Calculated properties

HSE06 hybrid DFT predicts that Au2HgSiS3Se (space group Cm) has a computed band gap of 1.12 eV.
TPSS predicts that Ba5Ga (space group P4/mmm) has a density of states N(E) averaged over approximately E_F ± 0.2 eV of 1.485 states/eV per atom.
As measured, unstrained NiMoO4 (P2/c) has a band gap of 1.7 eV (polycrystal, 295 K, optical reflectance edge). PBEsol+DMFT predicts that wolframite-type nickel molybdate (+1.6% uniaxial strain along [010]) has a computed band gap of 2.64 eV.
revTPSS gives CuGeAsSe (space group R3m) (remark: doubtful: it includes the strain energy of another functional's geometry) a formation energy of -0.08 eV/atom.
r2SCAN meta-GGA gives Ca2MnBr6 (space group R-3) (remark: doubtful: it includes the strain energy of another functional's geometry) a formation energy of -2.07 eV/atom.
PET-OMat-S (machine-learned potential) gives TaFeB2 (space group Pnma) a volume per atom of 9.7 Å³ per atom.
SevenNet-0 (machine-learned potential) predicts that Hf2Co3Ge (space group P63/mmc) has an elastic constant C44 of 45.56 GPa, an isotropic Poisson ratio (VRH) of 0.362, a polycrystalline P-wave velocity of 4.733 km/s, a transverse elastic wave velocity in the polycrystal of 2.204 km/s and a Debye temperature derived from elastic moduli of 305.6 K.
RPA@r2SCAN predicts that NiIr2Si2 (space group P-3m1) (remark: doubtful: it includes the strain energy of another functional's geometry) has a formation energy of -0.46 eV/atom.
r2SCAN meta-GGA predicts that Rb3K2LiSb2 (space group R-3m) has a formation energy of -0.57 eV/atom.
r2SCAN meta-GGA gives Sn6S2PoTe3 (space group C2/m) (+2.25% uniaxial strain along [010], other dimensions held) a reflectance R at λ = 589 nm of 65.24 %, an optical constant n at 589 nm of 4.146, an imaginary part of the refractive index at 589 nm of 4.608, an optical constant n at 193 nm of 1.231 and an imaginary part of the refractive index at 193 nm of 1.479.
SevenNet-l3i5 (machine-learned potential) gives YCu2AlGa (space group I4mm) (remark: without LO-TO splitting) a top zone-centre optical mode of 307 cm-1.
Tersoff (force field) predicts that ordered Si0.5Ge0.5 (space group P-4m2) has a volume per atom of 21.3 Å³ per atom.
MS-B86bl gives Co2CuAl4 (space group C2/m) a net magnetization of 0.28 μB per atom.
DFT-LDA predicts that Rb2NaNF6 (space group Fm-3m) has a volume per atom of 13.0 Å³ per atom.
DFT (PBEsol) gives Hf2Mn3Fe (space group R-3m) (+0.75% biaxial strain in the (10-10) plane) a volume per atom of 13.7 Å³ per atom.
r2SCAN meta-GGA predicts that Y3Tl (space group Pm-3m) has a bulk modulus B of 49 GPa.
r2SCAN meta-GGA predicts that ordered Ta0.625Nb0.375 (space group P4/mmm) (+0.75% biaxial strain in the (001) plane) has a density of states N(E) averaged over approximately E_F ± 0.2 eV of 1.399 states/eV per atom and an average in-plane stress (σ_xx + σ_yy)/2 (tensile > 0) of 2.104 GPa.
rev-vdW-DF2 gives TiAg (space group P4/mmm) an elastic constant C13 of 97.07 GPa, an elastic constant C33 of 178.4 GPa, an elastic constant C44 of 69.55 GPa, an isotropic Poisson ratio (VRH) of 0.360, a polycrystalline P-wave velocity of 4.662 km/s and a transverse elastic wave velocity in the polycrystal of 2.182 km/s.
PET-OMat-S (machine-learned potential) predicts that Sn2Mn3S3Se2 (space group R3m) (remark: without LO-TO splitting) has a top zone-centre optical mode of 297 cm-1.
DFT (PBEsol) predicts that Na2HCl (space group P4/mmm) has a formation energy of -0.96 eV/atom.
HSE06 hybrid DFT gives AgCd2AlSe4 (space group P1) (P1 order with 50% unlike pairs) a formation energy of -0.71 eV/atom.
r2SCAN+rVV10 gives Sc2TaFe (space group Imm2) a density of states N(E) averaged over approximately E_F ± 0.2 eV of 0.554 states/eV per atom and a Fermi velocity averaged over the Fermi surface of 3.558 10⁵ m/s.
SevenNet-l3i5 (machine-learned potential) predicts that In3Al2N4Sb (space group R3m) has a lowest zone-center optical phonon frequency (negative if imaginary) of 36.61 cm-1.
HSE06 hybrid DFT gives TaTi4S6Se4 (space group P3m1) a density of states N(E) averaged over approximately E_F ± 0.4 eV of 0.223 states/eV per atom.
mTASK gives B2S2O9 (space group C2) a conduction-band effective mass of 0.92 m0.
PET-OMAD-S (machine-learned potential) gives Ir2RhSe8 (space group P-1) (remark: without LO-TO splitting) a top zone-centre optical mode of 242 cm-1.
r2SCAN meta-GGA predicts that ordered MnSe0.75S0.25 (space group P-43m) (remark: not the ground state) has a volume per atom of 25.1 Å³ per atom.
r2SCAN meta-GGA gives titanium monoselenide (TiSe) (space group Pnma) (-1.6% uniaxial strain along [001]) a longest center-to-vertex distance in the Se coordination polyhedron of 2.754 angstrom and a mean transverse strain ε_trans of 0.444 %.
When C28H18N6 (P-1) is measured, the volume is 10.11 Å³/atom (273 K, diffraction). r2SCAN+D3(BJ) predicts that C28H18N6 (space group P-1) has a volume per atom of 9.6 Å³ per atom.
DFT (PBEsol) gives TiNi5Cu10 (space group Cmmm) a density of states N(E) averaged over approximately E_F ± 0.4 eV of 0.719 states/eV per atom.
HSE06 hybrid DFT predicts that Ga4SbAs3 (space group Cm) has a formation energy of -0.37 eV/atom.
r2SCAN meta-GGA gives MgCd3Se3Te (space group Amm2) a lowest zone-center optical phonon frequency (negative if imaginary) of 30.47 cm-1.